Calculated properties

Calculations on Hg2 S1 Se1 in R$\bar{3}$m, #166 with DFT (PBE) (remark: doubtful) yield a formation enthalpy of -0.05 eV atom⁻¹.
With DFT (PBEsol), we obtain for Ga1 Lu1 O3 in P6$_{3}$/mmc, #194 a formation enthalpy of -2.91 eV atom⁻¹.
Calculations on Ce3 Tl1 in Pm$\bar{3}$m, #221 with r2SCAN meta-GGA (remark: doubtful: it includes the strain energy of another functional's geometry) yield a formation enthalpy of -0.22 eV atom⁻¹.
With PET-MAD-S 1.6 (machine-learned potential), we obtain for AuLiTe4 in P2/c a formation enthalpy of -0.31 eV atom⁻¹.
With DFT (PBEsol), we obtain for Co1 Pd1 Si4 in P4/mmm, #123 a formation enthalpy of -0.45 eV atom⁻¹.
Calculations on Mo3 N6 Nb2 Zr1 in P3m1, #156 with DFT (PBEsol) yield a formation enthalpy of -0.88 eV atom⁻¹.
Calculations on As3 Ga4 P1 in Pmm2, #25 with DFT (PBEsol) yield a formation enthalpy of -0.33 eV atom⁻¹.
With DFT (PBE), we obtain for O10 P1 Ta1 V2 in Pm, #6 a formation enthalpy of -2.23 eV atom⁻¹.
Calculations on Li3Bi in P63/mmc with DFT (PBEsol) yield a formation enthalpy of -0.54 eV atom⁻¹. In experiments on Li3Bi (Fm-3m), the formation enthalpy is -230 kJ/mol.
With DFT-LDA, we obtain for Cd1 Hg1 S2 in P$\bar{6}$m2, #187 (remark: doubtful: it includes the strain energy of another functional's geometry) a formation enthalpy of -0.24 eV atom⁻¹.
With DFT (PBEsol), we obtain for C2 Si1 Ti1 in P6$_{3}$mc, #186 a formation enthalpy of -0.12 eV atom⁻¹.
With DFT (PBEsol), we obtain for Al3 Ni1 Ru3 in Cm, #8 a formation enthalpy of -0.43 eV atom⁻¹.
Calculations on RuCuAl4 in Cmmm with r2SCAN meta-GGA yield a formation enthalpy of -0.40 eV atom⁻¹.
With DFT (PBEsol), we obtain for Cs1 I3 in I4/mmm, #139 a formation enthalpy of -0.81 eV atom⁻¹. Measurements on Cs1 I3 (Pnma) find a formation enthalpy of -361.9 kJ/mol (298.15 K, National Bureau of Standards evaluation of measurements).
With PET-OMat-S (machine-learned potential), we obtain for Ag1 Na1 Se1 in P4/nmm, #129 a formation enthalpy of -0.62 eV atom⁻¹.
Calculations on Ge1 Pd1 Pt1 Si1 in Pm, #6 with BLYP (remark: doubtful: it includes the strain energy of another functional's geometry) yield a formation enthalpy of -0.38 eV atom⁻¹.
Calculations on Co2 Ni1 Pt1 Si4 in Pm, #6 with DFT (PBEsol) yield a formation enthalpy of -0.67 eV atom⁻¹.
With rev-vdW-DF2, we obtain for Cl3 Hf1 in P$\bar{3}$1m, #162 a formation enthalpy of -1.81 eV atom⁻¹. Measurements on Cl3 Hf1 (phase not stated) find a formation enthalpy of -778 kJ/mol.
With MACE-MPA-0 (machine-learned potential), we obtain for perovskite NaSbO3 in Pnma (started as Pnma) a formation enthalpy of -1.72 eV atom⁻¹.
With revPBE, we obtain for C2 Si1 Zr1 in P6$_{3}$mc, #186 (remark: doubtful: it includes the strain energy of another functional's geometry) a formation enthalpy of -0.02 eV atom⁻¹.
Calculations on Co3 Pd1 in C2/m, #12 (in the ferromagnetic phase) with DFT (PBEsol) yield a formation enthalpy of 0.09 eV atom⁻¹.
Calculations on brezinaite (Cr$_{3}$S$_{4}$) in C2/m, #12 with DFT (PBEsol) (remark: not the ground state; doubtful: it includes the strain energy of another functional's geometry) yield a formation enthalpy of -0.64 eV atom⁻¹. When Cr3S4 (C2/m) is measured, the formation enthalpy is -599.2 kJ/mol (brezinaite, 298.15 K).
With r2SCAN meta-GGA, we obtain for B5 Ga1 P6 in Cm, #8 (remark: doubtful: it includes the strain energy of another functional's geometry) a formation enthalpy of -0.34 eV atom⁻¹.
With r2SCAN meta-GGA, we obtain for Cd6 Mg1 Se1 Te6 in Cm, #8 a formation enthalpy of -0.66 eV atom⁻¹.